At the r2SCAN level, TiAl3-type Pd3Ta shows a volume of 15.2 Å³ per atom. As measured, it has a volume of 15.01 Å³/atom (diffraction). At the HSE06 level, trigonal SnRbKCl6 [P3m1] shows a formation energy of -1.56 eV per atom.